| crystal | symmetry | system | functional | remark | result | expt. |
|---|---|---|---|---|---|---|
| Cs3MnF7 | P4/mbm | - | r²SCAN+U and HSE06 | - | electronic permittivity 2.34; ionic permittivity 5.58; refractive index 1.53; birefringence 0.016; reflectance below the gap 0.044; electronic polarisability 16.0 Å³ per formula unit | - |
| Ba2FeS3 | Pnma | at 300 K | r²SCAN+rVV10 | - | cubic forces at classical thermal displacements percent of harmonic 20; four phonon percent of heat carrying phonons scattering 5; tunnelling percent of conductivity 5 | - |
| Fe2(PO4)3 | R-3c | - | r²SCAN+U | - | mean phonon frequency 433 cm-1; Debye temperature of the mean phonon frequency 831 K; widest phonon gap 462 cm-1; zero point energy 80.5 meV/atom; isochoric specific heat at 298 K 0.752 J/(g K) | - |
| C24H20BRb | I-42m | holes | HSE06+SOC | The holes are so heavy that they may hop rather than move in bands, which the calculation assumes | Seebeck coefficient at 600 K (doping 1e+18 per cm³) 807 μV/K; Seebeck coefficient at 600 K (doping 1e+19 per cm³) 608 μV/K; Seebeck coefficient at 600 K (doping 1e+20 per cm³) 409 μV/K; Seebeck coefficient at 600 K (doping 1e+21 per cm³) 204 μV/K | - |
| Y2Ga6Al | P-3m1 | - | r2SCAN | - | plasma energy (a) 5.1 eV; plasma energy (c) 3.9 eV | - |
| Fe3O2(PO4)2 | P2_1/c | - | r²SCAN+U | without LO-TO splitting | top optical phonon 1143 cm⁻¹ | - |
| CdBeS2 | I-42d | T = 600 K | r2SCAN | - | median free path (heat carriers) 83 nm; median speed (heat carriers) 2.6 km/s; median lifetime (heat carriers) 26 ps | - |
| Cs2LiScCl6 | R-3m | T = 300 K | r²SCAN+rVV10 | - | cubic forces at classical thermal displacements percent of harmonic 23; four phonon percent of heat carrying phonons scattering 14; tunnelling percent of conductivity 32 | - |
| BiMoO4F | C2/m | - | r2SCAN | - | energy of formation -2.0 eV per atom | - |
| CaFe2F10 | Pc | - | r²SCAN+U and HSE06 | signs depend on the cell's orientation | piezoelectric stress coefficient (e11) 0.13 C/m²; piezoelectric stress coefficient (e12) 0.01 C/m²; piezoelectric stress coefficient (e13) 0.06 C/m²; piezoelectric stress coefficient (e15) -0.03 C/m²; piezoelectric stress coefficient (e24) -0.03 C/m²; piezoelectric stress coefficient (e26) -0.06 C/m² | - |
| La5InAl5 | P-6m2 | - | r2SCAN | - | plasma energy (a) 2.1 eV; plasma energy (c) 2.1 eV | - |
| KCaBr3 (potassium calcium bromide) | Pnma | - | r²SCAN+rVV10 | - | vibrational free energy (50 K) 18 meV/atom; vibrational free energy (100 K) 10 meV/atom; vibrational free energy (200 K) -20 meV/atom; vibrational free energy (298 K) -62 meV/atom; vibrational free energy (600 K) -234 meV/atom; vibrational free energy (1000 K) -523 meV/atom | - |
| DySe2 | P4/nmm | electrons | r²SCAN+SOC | The undoped crystal's own electrons and holes change the coefficient by 10 μV/K or more up to 10²¹ per cm³ at 300 K, up to 10²¹ at 600 K and up to 10²¹ at 900 K, and the second set's often at heavier doping and lower temperature too. Those values, of which some even have their sign reversed, hang on the overlap, and on giving electrons and holes the same relaxation time. r2SCAN can close a real gap | highest power factor over relaxation time (300 K) 0.0071 ×10¹⁰ W/(m K² s) | - |
| La2ScSbO7 | Imma | - | r2SCAN | - | mean longitudinal polar phonon 64 meV | - |
| Zn2Mn3O8 | P6_3mc | T = 300 K | r²SCAN+U | - | median free path (heat carriers) 69 nm; median speed (heat carriers) 3.6 km/s; median lifetime (heat carriers) 16 ps | - |
| chalcopyrite ZnSiP2 | I-42d | - | r2SCAN | - | thermal expansion at 300 K (a) 6.6 ppm/K; thermal expansion at 300 K (b) 6.6 ppm/K; thermal expansion at 300 K (c) 3.1 ppm/K | linear thermal expansion coefficient 4.4 10⁻⁶/K (chalcopyrite, polycrystal, 298 K), linear thermal expansion coefficient 3.5 10⁻⁶/K (along c, 300 to 1400 K) |
| KPO2NH | R-3 | - | r2SCAN | - | rms displacement along one axis at 0 K (K) 0.062 Å; rms displacement along one axis at 0 K (P) 0.045 Å; rms displacement along one axis at 0 K (O) 0.066 Å; rms displacement along one axis at 0 K (N) 0.057 Å; rms displacement along one axis at 0 K (H) 0.124 Å | - |
| Zn4BeS5 | I-4m2 | holes | r²SCAN+SOC | - | Seebeck coefficient at 600 K (doping 1e+18 per cm³) 641 μV/K; Seebeck coefficient at 600 K (doping 1e+19 per cm³) 443 μV/K; Seebeck coefficient at 600 K (doping 1e+20 per cm³) 252 μV/K; Seebeck coefficient at 600 K (doping 1e+21 per cm³) 100 μV/K | - |
| GdFeO3 | Pnma | - | r²SCAN+U and HSE06 | - | strongest infrared line 305 cm-1; strongest infrared line's intensity 843 km/mol; total infrared intensity 5154 km/mol; highest polar longitudinal frequency 651 cm-1 | - |
| Rb2TiP2 | Ibam | T = 600 K | r²SCAN+rVV10 | - | lattice thermal conductivity 1.0 W/(m K); isotopically pure lattice thermal conductivity 1.0 W/(m K); lattice thermal conductivity in 100 nm grains 0.96 W/(m K); lattice thermal diffusivity 0.80 mm²/s; isochoric heat capacity 1.30 MJ/(m³ K); heat capacity weighted anharmonic linewidth percent of frequency 7.0 | - |
| Ca3Ga5 | Cmcm | - | r2SCAN | - | mean phonon frequency (Ca) 161 cm-1; mean phonon frequency (Ga) 136 cm-1 | - |
| D019 MoIr3 | - | T = 600 K | r2SCAN | - | cubic forces at classical thermal displacements percent of harmonic 19; four phonon percent of heat carrying phonons scattering 19; tunnelling percent of conductivity 3 | - |
| MgZn7O8 | Cm | - | r2SCAN | - | elastic constant (C46) -0.2 GPa | - |
| Cd2GeAs4 | Pnma | - | r2SCAN | - | mean phonon frequency (Cd) 91 cm-1; mean phonon frequency (Ge) 188 cm-1; mean phonon frequency (As) 167 cm-1 | - |
| Ta3AlC2 | P6_3/mmc | - | HSE06+SOC | - | undoped conductivity over relaxation time (a, 300 K) 25 ×10¹⁸ per Ω m s; undoped conductivity over relaxation time (a, 600 K) 35 ×10¹⁸ per Ω m s; undoped conductivity over relaxation time (a, 900 K) 48 ×10¹⁸ per Ω m s | - |
| merenskyite (palladium ditelluride) | - | - | r2SCAN | - | resistivity at 300 K (a) 22 μΩ cm; resistivity at 300 K (c) 26 μΩ cm | resistivity 24 μΩ cm (hexagonal layered P-3m1, single crystal, in the basal plane, 300 K, four-probe electrical resistivity), resistivity 60 μΩ cm (CdI2 type, ceramic, 300 K, electrical resistivity) |
| ScSbO4 | Cmmm | holes | HSE06+SOC | - | highest power factor over relaxation time (300 K) 5.2 ×10¹⁰ W/(m K² s); highest power factor over relaxation time (600 K) 14 ×10¹⁰ W/(m K² s); highest power factor over relaxation time (900 K) 26 ×10¹⁰ W/(m K² s) | - |
| ZnAl2Se4 | Fd-3m | electrons | r²SCAN+SOC | - | Seebeck coefficient at 900 K (doping 1e+18 per cm³) -626 μV/K; Seebeck coefficient at 900 K (doping 1e+19 per cm³) -429 μV/K; Seebeck coefficient at 900 K (doping 1e+20 per cm³) -238 μV/K; Seebeck coefficient at 900 K (doping 1e+21 per cm³) -86 μV/K | - |
| CaBi2O4 | Imma | - | r²SCAN+SOC | - | undoped conductivity over relaxation time (a, 900 K) 0.0011 ×10¹⁸ per Ω m s; undoped conductivity over relaxation time (b, 900 K) 0.0012 ×10¹⁸ per Ω m s; undoped conductivity over relaxation time (c, 900 K) 0.00067 ×10¹⁸ per Ω m s | - |
| BaSnS2 | P2_1/c | T = 300 K | r²SCAN+rVV10 | - | cubic forces at classical thermal displacements percent of harmonic 22; four phonon percent of heat carrying phonons scattering 7; tunnelling percent of conductivity 8 | - |
| Rb3(CO3)F | R-3c | holes | HSE06+SOC | The holes are so heavy that they may hop rather than move in bands, which the calculation assumes | Seebeck coefficient at 300 K (doping 1e+18 per cm³) 714 μV/K; Seebeck coefficient at 300 K (doping 1e+19 per cm³) 516 μV/K; Seebeck coefficient at 300 K (doping 1e+20 per cm³) 319 μV/K; Seebeck coefficient at 300 K (doping 1e+21 per cm³) 127 μV/K | - |
| Ga3AsSe3 | Cm | T = 600 K | r²SCAN+rVV10 | - | median speed (heat carriers along the best direction) 1.6 km/s; median lifetime (heat carriers along the best direction) 9.8 ps | - |